{"formula": "Sc2S", "sg": "P-3m1, trigonal", "xc": "AM05", "DOS within ~0.2 eV of EF [states/eV per atom]": 0.941, "avg. Fermi velocity vF [10⁵ m/s]": 2.171}
{"formula": "CaF2-type nickel disilicide", "case": "-1.5% isotropic strain within the (110) plane", "xc": "HISS", "volume per atom [Å^3/atom]": 12.6, "measured": "unstrained NiSi2 (Fm-3m): volume 13.17 Å³/atom (diffraction)"}
{"formula": "Nb3TiC2Ge2", "sg": "P3m1, trigonal", "xc": "HSE06 hybrid DFT", "formation enthalpy [eV/atom]": -0.73}
{"formula": "KAlBiH", "sg": "P3m1", "xc": "r2SCANh", "calculated band-gap energy [eV]": 1.57}
{"formula": "Ti6PtIn", "sg": "Pm-3, cubic", "xc": "r2SCAN meta-GGA", "DOS within ~0.2 eV of EF [states/eV per atom]": 1.061}
{"formula": "AuCrSe2", "sg": "R3m, rhombohedral", "xc": "HSE06 hybrid DFT", "volume per atom [Å^3/atom]": 21.0}
{"formula": "chalcopyrite ZnGeSb2", "sg": "I-42d", "xc": "DFT-LDA", "G_Hill [GPa]": 30.94, "Young's modulus (Voigt–Reuss–Hill average) [GPa]": 78.25, "elastic constant C11 [GPa]": 84.62, "elastic constant C12 [GPa]": 41.40, "elastic constant C13 [GPa]": 40.72, "elastic constant C33 [GPa]": 83.73}
{"formula": "Sc2CuSi2", "sg": "P4/mbm", "case": "on the lattice of Sc2AgSi2", "xc": "DFT (PBEsol)", "DOS within ~0.2 eV of EF [states/eV per atom]": 0.523}
{"formula": "Ba2OsBiO6", "sg": "R-3, rhombohedral", "case": "+0.75% [1-100] uniaxial strain", "xc": "B3LYP", "remark": "not the ground state", "magnetization M [μB per atom]": 0.30}
{"formula": "ScRhAu2", "sg": "P4/mmm", "xc": "AM05", "elastic constant C33 [GPa]": 242.4, "elastic constant C44 [GPa]": 108.7, "Poisson's ratio from the Hill-averaged bulk and shear moduli": 0.322, "longitudinal wave speed cL in a polycrystal [km s⁻¹]": 4.436, "isotropic aggregate VS [km s⁻¹]": 2.276, "Debye temperature from elastic wave velocities [K]": 300.0}
{"formula": "Ge4Sn2S4TeSe", "sg": "Cm, monoclinic", "xc": "HSEsol", "E_mix (ref. Ge2SnS2Se and Ge2SnS2Te, both P3m1) [meV/atom]": 1.694}
{"formula": "W2GaC", "sg": "R3m, rhombohedral", "case": "(0001) plane strained biaxially by +2.4%, remaining dimensions unchanged", "xc": "HSE06 hybrid DFT", "DOS within ~0.2 eV of EF [states/eV per atom]": 0.458, "avg. Fermi velocity vF [10⁵ m/s]": 6.182, "energy difference ΔE with respect to the unstrained lattice [meV/atom]": 22.03, "average in-plane stress (tensile positive) [GPa]": 10.56}